DFT results

| Formula | Symmetry | Case | Theory | Remark | Result | measured |
|---|---|---|---|---|---|---|
| CaYSeS | R3m | - | HSE06 | - | minimum optical phonon frequency ω_min at the Γ point (imaginary modes negative) 155.4 cm-1 | - |
| SnBiF5 | C2/c | - | r2SCAN | without LO-TO splitting | highest Γ-point phonon frequency 503 cm-1 | - |
| silver cyanide | R3m | - | r²SCAN+D3(BJ)-ATM | doubtful: it relaxed to a cell whose proportions differ from the given one's by over 8% | calculated smallest direct gap 3.725 eV | - |
| Zr3Mo3N4 | R32 | - | PET-OMAD-S (machine-learned potential) | - | volume 12.4 A^3/atom | - |
| lanthanum hafnium oxide | C2/m | - | PBEsol | - | Voigt–Reuss–Hill shear modulus 24.77 GPa; E_VRH 69.03 GPa; Hill-averaged Poisson ratio 0.393; polycrystalline longitudinal sound velocity 4.701 km s⁻¹; polycrystalline shear wave velocity 1.971 km s⁻¹ | - |
| orthorhombic SiS2 | Ibam | - | LDA | doubtful: it relaxed to a cell whose proportions differ from the given one's by over 8% | volume 22.7 A^3/atom | volume 24.96 Å³/atom (diffraction) |
| TaWNiCu | Pmmm | - | HSE12 | - | DOS within ~0.2 eV of EF 0.473 states/eV per atom; avg. Fermi velocity vF 5.436 10⁵ m/s; Voigt–Reuss–Hill shear modulus 73.71 GPa; E_VRH 199.8 GPa; Hill-averaged Poisson ratio 0.355; polycrystalline longitudinal sound velocity 4.744 km s⁻¹ | - |
| Si3CSn2 | Imm2 | (100)-plane biaxial strain: +0.75% | PET-OMAD-S (machine-learned potential) | - | E_strain 0.983 meV atom⁻¹; avg. in-plane stress (+ = tension) 1.028 GPa | - |
| RuPdSi2 | Fm-3m | - | r2SCAN | - | heat of formation -0.22 eV/atom | - |
| Y2Rh4AlGa3 | Amm2 | - | PBEsol | - | minimum optical phonon frequency ω_min at the Γ point (imaginary modes negative) 63.77 cm-1 | - |
| CuAu2AgIn | P3m1 | - | SevenNet-0 (machine-learned potential) | - | volume 19.4 A^3/atom | - |
| Ba2ZrS2Te2 | I4/mmm | - | SevenNet-l3i5 (machine-learned potential) | - | minimum optical phonon frequency ω_min at the Γ point (imaginary modes negative) 43.60 cm-1 | - |
| PdZn3N | Pm-3m | - | r2SCAN | - | volume 13.2 A^3/atom | - |
| Zr2AlSb3 | P-4m2 | - | PBEsol | - | volume 22.0 A^3/atom | - |
| L12 Au3Ni | Pm-3m | - | MACE-MPA-0 (machine-learned potential) | - | volume 16.3 A^3/atom | - |
| ScInN2 | Pmm2 | - | PBEsol | - | volume 11.9 A^3/atom | - |